First-principles data

| Compound | Space group | Case | Theory | Remark | Result | lab value |
|---|---|---|---|---|---|---|
| marcasite-type iron diphosphide(010) | Pnnm | d_slab = 16.8 Å | HSEsol | doubtful: the step to a band edge, which was taken from another method's bands, may not hold here | EA 4.86 eV | - |
| ordered Zr0.5Ti0.5Si2 | Amm2 | Mo_Ti, sublattice concentration 1/5 | PET-MAD-S 1.6 (machine-learned potential) | - | substitutional energy 1.07 eV | - |
| Si6Ti2W | C222 | Vac_W^×, periodic cell with 36 atoms | DFT (PBEsol) | - | average outward displacement of the defect's nearest neighbors -0.055 angstrom; maximum atomic displacement in the host lattice 0.125 angstrom | - |
| N2TaV | P-6m2 | - | PET-MAD-S 1.6 (machine-learned potential) | - | shear modulus (VRH average) 243.4 GPa; aggregate Young's modulus Y (VRH) 568.9 GPa; elastic stiffness coefficient c11 584.3 GPa; elastic stiffness coefficient c12 131.6 GPa; elastic stiffness coefficient c13 96.11 GPa; elastic stiffness coefficient c33 771.1 GPa | - |
| InTiAs2 | P3m1 | (11-20) surface, 6.3 Å film | DFT (PBEsol) | - | EA 4.84 eV | - |
| ordered SnS1.5Se0.5 | Ima2 | P_Se, sublattice concentration 1/4 | PBE+D3 | doubtful | net spin magnetic moment per cell 0.333 μ_B; largest atomic spin magnetic moment 0.145 μ_B | - |
| Bi2FeO6Sc | R3 | Ti_Bi (site 2 of 2), sublattice concentration 1/6 | DFT (PBEsol) | - | net spin magnetic moment per cell 14 μ_B; largest atomic spin magnetic moment 3.919 μ_B | - |
| titanium monosilicide(010) | Cmmm | d_slab = 4.1 Å | DFT (PBEsol) | - | E_vac − EF 3.69 eV | - |
| In4Sb3As | P-43m | - | PET-MAD-S 1.6 (machine-learned potential) | - | atomic volume 33.2 Å^3/atom | - |
| ordered Sc0.6In0.2Al0.2N(010) | Imm2 | d_slab = 4.5 Å | r2SCAN meta-GGA | - | VBM depth below vacuum 4.04 eV | - |
| rock-salt SnTe | Fm-3m | (110) surface, 6.8 Å film | MS2 | - | E_vac − EF 4.41 eV | SnTe (Fm-3m): work function = 5.1 eV (8e+20 carriers per cm³, p-type, from Al-Al2O3-SnTe junction, tunnelling) |
| GaInO3 | R32 | - | DFT (PBEsol) | - | atomic volume 11.2 Å^3/atom | GaInO3 (P63/mmc): volume = 11.42 Å³/atom (diffraction) |
| HfTi2Fe | P4/mmm | - | PET-OMat-S (machine-learned potential) | - | shear modulus (VRH average) 46.17 GPa; aggregate Young's modulus Y (VRH) 123.0 GPa; elastic stiffness coefficient c11 221.6 GPa; elastic stiffness coefficient c12 65.74 GPa; elastic stiffness coefficient c13 86.51 GPa; elastic stiffness coefficient c33 180.8 GPa | - |
| ω-titanium | - | Vac_Ti^× (14-fold site), vs. pure elements, 36 atoms/cell | DFT-LDA | doubtful: it includes the strain energy of another functional's geometry | E_form 3.45 eV | - |
| SrCaZnN2 | Cmcm | - | r2SCAN meta-GGA | doubtful | reciprocal of the direction-averaged inverse hole effective mass 0.833 m₀ | - |
| Ba2OS | P4/mmm | - | DFT (PBEsol) | - | average high-frequency dielectric constant 4.865; direction-averaged n(0) 2.206 | - |